## ZrAs₂O₆F₂ (P-3m1, no. 164), -2.4% axial strain in the [0001] direction
evGW0@r2SCAN results
calculated band-gap energy: 7.25 eV

## InPd₆Te (P4/mmm, no. 123), +2% axial strain in the [110] direction
MVS results
calculated band-gap energy: 0.00 eV

## C12H8AuN5O3 (C2)
HISS results
calculated band-gap energy: 2.81 eV

## α-GeSe, -1.5% axial strain in the [010] direction
DD-RSH-CAM results
calculated band-gap energy: 1.21 eV
measured: unstrained GeSe (Pnma): band gap = 1.0 eV (single crystal, optical absorption)

## NbWFe₂Co₈ (P-4m2, no. 115), +2.25% biaxial strain parallel to (100)
DFT (r2SCAN) results
calculated band-gap energy: 0.00 eV

## YSi₂ (Cmcm, no. 63)
SCAN results
calculated band-gap energy: 0.00 eV
measured: YSi2 (phase not stated): band gap = 0 eV (metallic, no gap)

## HfZrSnSe₆ (R3, no. 146)
rev-vdW-DF2 results
calculated band-gap energy: 0.00 eV

## Y₂ScNbO₇ (Cmcm, no. 63)
hybrid DFT (HSE06) results
calculated band-gap energy: 4.31 eV

## C₃₆H₃₀O₆ (P-1, no. 2)
PBE0-1/3 results
calculated band-gap energy: 2.80 eV

## Ba₅SrLa₂Zn₈ (I4/mmm, no. 139)
hybrid DFT (HSE06) results
calculated band-gap energy: 0.00 eV

## SrScIr₂Ga₂ (P-3m1, no. 164)
HSEsol results
calculated band-gap energy: 0.00 eV

## NaTiSe₄ (P2₁/c, no. 14), +3% biaxial strain parallel to (010)
DSH results
calculated band-gap energy: 2.12 eV